Calculated properties

## LiNbS2 [P-6m2]
PBEsol results
volume: 16 Å³ per atom
lab value: LiNbS2 (P63/mmc): volume 15.49 Å³/atom (diffraction)

## Fe6Al2C [P4/mmm]
PBE results
volume: 11 Å³ per atom

## V [Im-3m]
EAM (force field) results
volume: 14 Å³ per atom
lab value: volume 13.94 Å³/atom (diffraction)

## AlInGa2O6 [R3]
revPBE results
volume: 11 Å³ per atom